How well do first-principles methods describe CsScCl3 (P63/mmc)?

Lattice constant c: measured: 6.045 Å (2H hexagonal perovskite (CsNiCl3 type)) | calculated: PBE 5.995 Å
Lattice constant a: measured: 7.35 Å (diffraction) | calculated: PBE 7.645 Å
Volume: measured: 28.28 Å³/atom (diffraction) | calculated: r²SCAN 29.02 Å³/atom; PET-OMat-S (machine-learned potential) 30.9 Å³/atom; HSEsol 28.11 Å³/atom; PBE 30.38 Å³/atom; r²SCAN+U 28.97 Å³/atom; r²SCAN+rVV10 27.76 Å³/atom; PBEsol 27.63 Å³/atom